DFT results

Experimentally, NaNO2 (Imm2) has a formation enthalpy of -85.9 kcal/mol, or -0.931 eV/atom (298 K). Within rev-vdW-DF2, NaNO2 in Imm2 is found to have a formation enthalpy of -1.0 eV per atom. Experimentally, V5Ge3 (I4/mcm) has a formation enthalpy of -331.8 kJ/mol (tetragonal, 298 K). V5Ge3 in I4/mcm, no. 140 was studied in MS2, where its formation enthalpy equals -0.5 eV per atom. When Ti5Si3 (P63/mcm) is measured, the formation enthalpy is -580.3 kJ/mol (298 K). Within vdW-DF-cx, Mn5Si3-type Ti5Si3 is found to have a formation enthalpy of -0.8 eV per atom. Ba2BiInS5 in Cmc21, no. 36 was studied in revPBE+D3, where its formation enthalpy equals -1.4 eV per atom. When ThN (Fm-3m) is measured, the formation enthalpy is -391.2 kJ/mol (298 K). Within RPBE, rock salt ThN in Fm-3m, no. 225 is found to have a formation enthalpy of -1.4 eV per atom. Within vdW-DF-cx, ThOSe in P4/nmm, no. 129 is found to have a formation enthalpy of -3.0 eV per atom. In experiments on MgO (Fm-3m), the formation enthalpy is -601 kJ/mol (cubic). Within B3LYP, B1 MgO is found to have a formation enthalpy of -3.0 eV per atom. Within optB86b-vdW, BaMnO3 in P63mc, no. 186 is found to have a formation enthalpy of -2.5 eV per atom. RbCuZrSe3 in Cmcm, no. 63 was studied in r²SCANh, where its formation enthalpy equals -1.4 eV per atom. Within MS2, Mn3Ta2O8 in I41/a is found to have a formation enthalpy of -2.3 eV per atom. NiSO4·H2O in C2/c, no. 15 was studied in PBE0, where its formation enthalpy equals -1.4 eV per atom. Experiment gives BaMoO4 (I41/a) a formation enthalpy of -1550 kJ/mol (scheelite, tetragonal, powder, 298.15 K, solution calorimetry). Within BEEF-vdW, with its ensemble's spread, scheelite-type BaMoO4 is found to have a formation enthalpy of -2.6 eV per atom. NdScO3 in Pnma was studied in GGA-PBE, where its formation enthalpy equals -3.5 eV per atom. In experiments on NiS2 (Pa-3), the formation enthalpy is -140 kJ/mol (298 K). Within LAK, vaesite (NiS2) is found to have a formation enthalpy of -0.5 eV per atom. C15 LaRh2 in Fd-3m, no. 227 was studied in AM05, where its formation enthalpy equals -0.7 eV per atom. marcasite RuP2 was studied in HSE, where its formation enthalpy equals -0.8 eV per atom.